We ran r2SCAN+rVV10 on beta′-diarsenic tritelluride in P2₁/m and found that its bulk modulus is 25 GPa. As measured, As2Te3 (C2/m) has a bulk modulus of 24 GPa (powder, high-pressure X-ray diffraction).
We ran r2SCAN+rVV10 on Cs₂OsO₄ in Cmcm and found that its sizes of spin moments (with spin-orbit coupling, Os) is 0.65 μB and its sizes of spin moments (with spin-orbit coupling, O) is 0.17 μB.
When HoTe2O5Cl in P-1 is calculated with HSE06 (remark: 4f levels left out), the theoretical band gap is 4.0 eV.
When Y₂ZnPtO₆ in P2₁/c is calculated with r2SCAN, the distance to the next valence band is 0.00 eV.
We ran r2SCAN+rVV10 on Rb₂Pu₂HfSe₆ in C2/m and found that its nearest neighbours (Hf–Se) is 2.70 Å, its nearest neighbours (Pu–Se) is 2.91 Å and its nearest neighbours (Rb–Se) is 3.40 Å.
We ran r2SCAN on La2Mn3RhP4 in P-4m2 and found that its field gradient Vzz (La) is -0.97 ×10²¹ V/m², its field gradient's asymmetry (La) is 0.98, its quadrupole coupling size (La) is 4.82 MHz, its highest NQR line (La) is 0.927 MHz, its field gradient Vzz (Rh) is 5.80 ×10²¹ V/m² and its field gradient's asymmetry (Rh) is 0.00.
We ran GW (G₀W₀@r2SCAN) on Y₄N₂S₃ in C2/m and found that its theoretical band gap is 2.7 eV.
When FrCeS₂ in R3̄m is calculated with r2SCAN+rVV10, the field gradient Vzz (Fr) is -37.9 ×10²¹ V/m², the field gradient's asymmetry (Fr) is 0.00, the field gradient Vzz (S) is 0.27 ×10²¹ V/m², the field gradient's asymmetry (S) is 0.00, the quadrupole coupling size (S) is 0.461 MHz and the highest NQR line (S) is 0.231 MHz.
We ran r2SCAN on MoPd₆Au in P4/mmm and found that its energy of formation is -0.1 eV/atom.
When K₂PtICl₃ in Amm2 is calculated with r2SCAN+SOC, the valence spin splitting is 14 meV, the valence spin splitting coefficient α is 0.14 eV Å and the conduction spin splitting is 0.00 meV.
We ran r2SCAN+U on Ti₁₉O₃₀ in P1 and found that its elastic constant (C45) is 1.8 GPa, its elastic constant (C46) is 6.4 GPa and its elastic constant (C56) is -5.2 GPa.
We ran r2SCAN+rVV10 shifted to the HSE06 gap on CsLaMnS₃ in Cmcm and found that its refractive index at 589 nm (along a) is 2.27, its refractive index at 589 nm (along b) is 2.09 and its refractive index at 589 nm (along c) is 2.28.
We ran r2SCAN on LaAgIn₂ in Cmcm and found that its mean Bader charge (La) is 1.51 e, its mean Bader charge (Ag) is -0.82 e and its mean Bader charge (In) is -0.34 e.
When La₃Ru₂Ga₇ in Cmmm is calculated with r2SCAN, the energy of formation is -0.6 eV/atom.
We ran r2SCAN on LaMg₃Co in P2₁/m and found that its reflectance (450 nm) is 61 %, its reflectance (550 nm) is 62 %, its reflectance (633 nm) is 63 % and its reflectance (650 nm) is 63 %.
When MgAu₁₂In₃ in P4/mmm is calculated with r2SCAN, the permittivity at 633 nm (ε1) is -14 and the permittivity at 633 nm (ε2) is 10.
When SrCu₂TiS₄ in I222 is calculated with r2SCAN, the field gradient Vzz (Sr) is 2.69 ×10²¹ V/m², the field gradient's asymmetry (Sr) is 0.55, the quadrupole coupling size (Sr) is 19.8 MHz, the highest NQR line (Sr) is 3.22 MHz, the field gradient Vzz (Cu) is -7.96 ×10²¹ V/m² and the field gradient's asymmetry (Cu) is 0.06.
When Sc₂TeS in P6₃/mmc is calculated with r2SCAN, the mean Bader charge (Sc) is 1.55 e, the mean Bader charge (Te) is -1.34 e and the mean Bader charge (S) is -1.77 e.
We ran r2SCAN on TiTa₂NbC₄ in P2/m and found that its mean Bader basin volume (Ti) is 8.0 Å³, its mean Bader basin volume (Ta) is 10.6 Å³, its mean Bader basin volume (Nb) is 10.7 Å³ and its mean Bader basin volume (C) is 11.9 Å³.
When NiCu5Au6 in Immm is calculated with r2SCAN, the nearest neighbours (Cu–Au) is 2.66 Å and the nearest neighbours (Ni–Au) is 2.67 Å.
We ran r2SCAN on Mg₂As₂O₅ in P1̄ and found that its electron mass (at 13° from [01−1]) is 0.65 m_e, its electron mass (at 15° from a) is 1.1 m_e and its electron mass (at 9° from [011]) is 34 m_e.
We ran r2SCAN+rVV10 on CaV₂O₂F₈ in C2/m and found that its quadrupole coupling size (V) is 2.61 MHz, its highest NQR line (V) is 0.534 MHz, its field gradient Vzz (O) is -1.73 ×10²¹ V/m², its field gradient's asymmetry (O) is 0.35, its quadrupole coupling size (O) is 1.07 MHz and its highest NQR line (O) is 0.315 MHz.
We ran r2SCAN+rVV10 on Na₂CaNpSe₄ in P2/m and found that its mean Bader charge (Na) is 0.86 e, its mean Bader charge (Ca) is 1.49 e, its mean Bader charge (Np) is 1.92 e and its mean Bader charge (Se) is -1.28 e.
When La₂ScTe₂S₂ in I4/mmm is calculated with r2SCAN+rVV10, the reflectance (450 nm) is 35 %, the reflectance (550 nm) is 30 %, the reflectance (633 nm) is 25 % and the reflectance (650 nm) is 24 %.